## Mo1 O6 Ta3 (R3)
DFT (r2SCAN) results
calculated density: 10.78 g/cc
⟨d_NN⟩: 2.093 Å
cell length a: 4.851 Å
unit-cell edge length c: 16.67 Å
avg. NN distance at the Ta site (6 neighbors): 2.117 Å

## Bi3 Ge1 S7 Sb1 (P3m1)
DFT (r2SCAN) results
electron effective mass m*: 0.25 m_0

## nitratine (NaNO3), -0.5% uniaxial strain along [11-20]
DFT (PBEsol) results
remark: doubtful
m_h* (harmonic average over directions): 6.693 m_0

## C2 Mo1 Si1 (R3m)
DFT-LDA results
N(E) within ~0.2 eV of E_F: 0.405 states/eV per atom
Fermi-surface average of v_F: 3.058 10⁵ m/s

## Al4 C2 Se1 Te1 (R3m)
DFT (PBEsol) results
cell volume per atom: 17.7 Å3/atom

## Ga1 In1 Se2 (R3m)
rVV10 results
Hill shear modulus: 15.99 GPa
Young's modulus (Voigt–Reuss–Hill average): 40.61 GPa
elastic modulus C11: 69.95 GPa
elastic modulus C12: 21.40 GPa
elastic modulus C13: 14.28 GPa
elastic modulus C33: 38.30 GPa

## O3 Si1 Zn1 (Cm)
rigid-ion Morse (force field) results
remark: without LO-TO splitting
top zone-centre optical mode: 961 1/cm

## Ga1 In1 O6 Y2 (P-6m2)
BLYP results
electron effective mass m*: 0.39 m_0

## Mn1 Na8 O6 (P63cm)
PBE+U results
net magnetic moment μ: 0.20 μB per atom

## Al5 As8 Ga3 (P3m1), -2.4% biaxial strain in the (11-20) plane
DFT-LDA results
computed VBM–CBM gap: 0.67 eV

## Mo3 S8 W1 (P-6m2)
PBE+D3(BJ) results
cell length a: 3.149 Å
unit-cell edge length c: 24.17 Å
calculated density: 5.824 g/cc
⟨d_NN⟩: 2.401 Å
minimum distance from S to its nearest neighbors: 2.399 Å
largest S–ligand distance in the first coordination shell: 2.407 Å

## Ba1 O6 Sr1 Ti2 (Amm2), +2.4% biaxial strain in the (001) plane, other dimensions held
DFT (PBEsol) results
wavenumber of the lowest-lying optical phonon at the Brillouin zone centre (negative if imaginary): -192.9 1/cm

## Mo1 N3 Ta1 W1 (R3), -1.5% biaxial strain in the (0001) plane
DFT (PBE) results
N(E) within ~0.2 eV of E_F: 0.484 states/eV per atom
strain energy E_s: 10.02 meV/atom
mean in-plane stress (negative in compression): -10.71 GPa

## rock-salt PbSe (Fm-3m)
DFT-LDA results
Hill shear modulus: 34.37 GPa
Young's modulus (Voigt–Reuss–Hill average): 86.38 GPa
elastic modulus C11: 154.3 GPa
elastic modulus C12: 11.59 GPa
elastic modulus C44: 20.06 GPa
Voigt-Reuss-Hill Poisson ratio ν_VRH: 0.257
experiment: shear modulus 26.2 GPa (isotropic average of measured elastic constants), Young's modulus 64.3 GPa (polycrystal, resonant ultrasound spectroscopy), C11 117.8 GPa (cubic, single crystal, 298 K), C12 19.8 GPa (rock salt, 195.8 K), C44 15.91 GPa (298 K), Poisson's ratio 0.29 (300 K, from measured sound speeds, ultrasonic pulse-echo)

## Co1 Cu1 (P63/mmc)
SevenNet-0 (machine-learned potential) results
elastic modulus C44: 39.92 GPa
Voigt-Reuss-Hill Poisson ratio ν_VRH: 0.347
polycrystalline P-wave velocity: 4.931 km s⁻¹
shear sound speed (polycrystalline): 2.384 km s⁻¹
Θ_D (elastic): 354.2 K

## O2 Rb2 Sn1 (P212121), -1.5% biaxial strain in the (001) plane
DFT (PBE) results
strain energy E_s: 1.658 meV/atom
mean in-plane stress (negative in compression): -0.702 GPa

## WGePbO6 (P2), at 1 GPa
DFT (PBEsol) results
largest O–ligand distance in the first coordination shell: 1.830 Å
ΔV/V_0: -10.52 %

## Sr2HfTiO6 (Amm2), +3% biaxial strain in the (001) plane, other dimensions held
GLLB-SC results
electron effective mass m*: 2.65 m_0

## β-CoAl
DFT (PBEsol) results
cell volume per atom: 11.3 Å3/atom

## Cd1 Cl2 (R-3m), +1% biaxial strain in the (0001) plane
PBE+D3 results
cell volume per atom: 25.7 Å3/atom
experiment: unstrained Cd1 Cl2 (R-3m): volume 24.94 Å³/atom (diffraction)

## zinc-blende InBi
PBE+D3(BJ) results
energy difference ΔE with respect to the P4/nmm phase: 89.57 meV/atom

## As2 Ni1 (Pnnm), on the lattice of CuAs2
DFT (PBE) results
⟨d_NN⟩: 2.459 Å
avg. NN distance at the Ni site (6 neighbors): 2.478 Å

## Bi1 S1 Sb1 Te2 (R3m), +2% biaxial strain in the (0001) plane
GW (G₀W₀@PBE) results
computed E_g^dir: 0.573 eV

## SrInMnO4 (Pnma)
PBE+U results
computed E_g sampled on the k-grid (possibly larger than the full-zone gap, set to 0 when less than 0.1 eV): 0.73 eV